crystal, space group, system, theory, remark, result, measured
NpCo₂Si₂, I4/mmm, "Al substituting for Si (AlSi), substituted fraction x = 1/10", DFT-PBEsol, not the ground state, substitution energy 1.34 eV, -
Fe₃Pt, I4/mmm, -, DFT-PBEsol, -, elastic constant C13 155.8 GPa; elastic constant C33 199.0 GPa; elastic constant C44 75.65 GPa; largest spin moment on one atom 2.665 μB; Poisson's ratio (Hill average) 0.391, Fe3Pt (Pm-3m): ordered moment 2.7 μB (for Fe)
MgScNi(110) surface, P4/mmm, d_slab = 6.7 Å, DFT-HSE06, -, work function 3.52 eV, -
FeCo4Al5, P4/mmm, "(110) surface, 4.0 Å film", DFT-HSE06, doubtful, work function 4.32 eV, -
Sc6Ga2O, Fm-3m, -, DFT-HSE06, -, volume 18.7 Å³/atom, -
LaB2C, R-3m, "Y substituting for La (3-fold site), 1 in 6", SevenNet-l3i5 (machine-learned potential), -, substitution energy -0.21 eV, -
Y₂PdGa₇, P4mm, "neutral interstitial Ga (Gaᵢ), 30-atom supercell", DFT-PBEsol, -, largest shift of a host atom 1.251 Å, -
MgPb₃SnS₅, Cm, "neutral interstitial Pb (Pbᵢ), 30-atom supercell", SCAN0, -, calculated widest gap near the Fermi level 1.403 eV; calculated gap between filled and empty levels 1.403 eV, -